Simulation summary

When beta-cristobalite SiO2 in I-42d is calculated with PBEsol, the calculated energy band gap is 5.87 eV. Measurements on SiO2 (phase not stated) find a band gap of 8.6 eV (bulk). When cubic AgCu2Ge in #225 is calculated with r2SCAN, the mean density of states in a window of roughly ±0.2 eV centred on EF is 0.227 states/eV per atom and the Fermi velocity averaged over the Fermi surface is 10.55 10⁵ m/s. We ran PET-OMat-S (machine-learned potential) on c-boron nitride and found that its cell volume per atom is 5.9 Å³ per atom. Experiment gives it a volume of 5.91 Å³/atom (diffraction). We ran LDA on rhombohedral KTlO2 in #166 and found that its formation energy is -1.34 eV atom⁻¹.